{"formula": "intermetallic GdPdIn", "sg": "Pnma, orthorhombic", "case": "(111) face", "xc": "DFT (r2SCAN)", "specific surface energy [J/m²]": 1.14}
{"formula": "Zn3WN4", "sg": "Pmn21", "case": "(120) surface", "xc": "DFT (LDA)", "specific surface energy [J/m²]": 1.19}
{"formula": "Li2TaO3", "sg": "Immm", "case": "(001) surface", "xc": "DFT (r2SCAN)", "workfunction [eV]": 2.30}
{"formula": "Zr5Ge2Bi2", "sg": "Cmce, orthorhombic", "case": "(100) face", "xc": "DFT (r2SCAN)", "workfunction [eV]": 4.41}
{"formula": "D0a Cu3Al", "case": "(100) face, slab: large", "xc": "the study of adsorption in BEEF-vdW (on RPBE's structures)", "BEEF-vdW ensemble uncertainty in the S adsorption energy [eV]": 0.16}
{"formula": "IGZO", "sg": "Imma, orthorhombic", "xc": "DFT (r2SCAN)", "shear modulus G [GPa]": 74, "E [GPa]": 194}
{"formula": "RbTaSBr4", "sg": "C2, monoclinic", "xc": "HSE06+D3", "magnetic moment per atom [μB/atom]": 0.00}
{"formula": "ordered AlSb0.25As0.75", "sg": "P-43m, cubic", "case": "S_{As}", "xc": "a hydrogen-like model (on r2SCAN+rVV10's band mass)", "remark": "a hydrogen-like estimate", "donor level below the CBM (HSE06) [eV]": 0.03, "deepest defect transition level measured from the nearer of the VBM and CBM (HSE06) [eV]": 0.03}
{"formula": "Ba8InRh7F40 (barium indium rhodium fluoride)", "sg": "P-1, triclinic", "xc": "DFT (r2SCAN)", "computed bandgap energy [eV]": 0.82}
{"formula": "YRh4Ge6 (yttrium rhodium germanide)", "sg": "I-42m, tetragonal", "xc": "DFT (r2SCAN)", "magnetic moment per atom [μB/atom]": 0.00}
{"formula": "RbV3O8", "sg": "P21/m", "xc": "DFT (r2SCAN)", "energy of the self-trapped hole level above the valence band maximum [eV]": 1.42, "hole self-trapping energy [eV]": 0.53, "O-centered hole polaron level depth [eV]": 1.42}
{"formula": "ScAsO3", "sg": "R3m", "xc": "DFT (r2SCAN)", "computed bandgap energy [eV]": 4.62}
{"formula": "TiCoNi2", "sg": "P4/mmm", "case": "(101) surface", "xc": "DFT (r2SCAN)", "specific surface energy [J/m²]": 2.76}
{"formula": "Ta3GaC2 (tantalum gallium carbide)", "sg": "P63/mmc, hexagonal", "case": "(10-10) face", "xc": "DFT (r2SCAN)", "workfunction [eV]": 3.84}
{"formula": "Sc2PtSi3 (scandium platinum silicide)", "sg": "Fmmm, orthorhombic", "xc": "DFT (r2SCAN)", "V/N [Å³ per atom]": 17.4}
{"formula": "potassium aluminium molybdate", "sg": "P-3m1, trigonal", "xc": "hybrid DFT (HSE06)", "computed bandgap energy [eV]": 5.42}
{"formula": "MgNi2Sb (magnesium nickel antimonide)", "sg": "P63/mmc, hexagonal", "case": "(0001) face, spin polarization neglected", "xc": "DFT (r2SCAN)", "workfunction [eV]": 3.37}
{"formula": "In2SnO5 (indium tin oxide)", "sg": "Pnma, orthorhombic", "case": "(013) face", "xc": "DFT (r2SCAN)", "specific surface energy [J/m²]": 0.98}
{"formula": "Nb2RuB2", "sg": "P4/mnc", "case": "interstitial N", "xc": "revTPSS", "binding energy for single-N insertion [eV]": 0.31, "volume change on inserting one N atom [Å^3]": 6.0, "total magnetic moment of the cell with one extra N atom relative to the pristine cell [Bohr magnetons]": 0.00}
{"formula": "GaAl2N3 (gallium aluminum nitride)", "sg": "Cmc21, orthorhombic", "xc": "hybrid DFT (HSE06)", "computed bandgap energy [eV]": 4.80, "expt.": "GaAl2N3 (alloy, P63mc): band gap = 4.87 eV (film, optical transmittance and reflectance)"}
{"formula": "Cd2ZnS3", "sg": "Imm2", "xc": "hybrid DFT (HSE06)", "computed direct gap Eg^dir [eV]": 2.37}
{"formula": "hexagonal Mn5Si3", "sg": "P63/mcm, hexagonal", "case": "(10-12) face", "xc": "DFT (r2SCAN)", "specific surface energy [J/m²]": 1.73}
{"formula": "CsCuO", "sg": "Cmcm", "case": "gap: HSE06, wavelength: 589, thickness: 500", "xc": "r2SCAN with independent particles and HSE06's gap, at long wavelengths", "index of refraction n(λ → ∞) at the independent-particle level": 1.87, "zero-frequency birefringence at the independent-particle level": 0.235}
{"formula": "BaMgSi (barium magnesium silicide)", "sg": "P4/nmm, tetragonal", "xc": "DFT (r2SCAN)", "shear modulus G [GPa]": 26, "E [GPa]": 62}
{"formula": "Ta3V7Si6 (tantalum vanadium silicide)", "sg": "Cm, monoclinic", "xc": "DFT (r2SCAN)", "remark": "29% if the elements aren't told apart", "fractional area of the dominant set of symmetry-equivalent faces on the Wulff polyhedron [%]": 17}
{"formula": "cubic perovskite SrNbO3", "xc": "r2SCAN+rVV10", "shear modulus G [GPa]": 92, "E [GPa]": 238}
{"formula": "Ac3AlSe6 (actinium aluminum selenide)", "sg": "Cmc21, orthorhombic", "case": "(131) face", "xc": "r2SCAN+rVV10", "specific surface energy [J/m²]": 0.67}
{"formula": "lithium zinc antimonide", "sg": "F-43m, cubic", "xc": "hybrid DFT (HSE06)", "computed bandgap energy [eV]": 1.41}
{"formula": "CuCdAlTe3 (copper cadmium aluminum telluride)", "sg": "Cm, monoclinic", "xc": "r2SCAN+rVV10", "remark": "no self-trapped carrier was found", "hole self-trapping energy [eV]": 0.00}
{"formula": "intermetallic Mg2Au3Ga", "sg": "P-3m1, trigonal", "xc": "DFT (r2SCAN)", "compression modulus [GPa]": 97}
{"formula": "BiMg2O4 (bismuth magnesium oxide)", "sg": "Fd-3m, cubic", "xc": "hybrid DFT (HSE06)", "computed bandgap energy [eV]": 0.73}
{"formula": "Zr4Ni2N (zirconium nickel nitride)", "sg": "Fd-3m, cubic", "case": "(111) face, spin polarization neglected", "xc": "DFT (r2SCAN)", "specific surface energy [J/m²]": 2.02}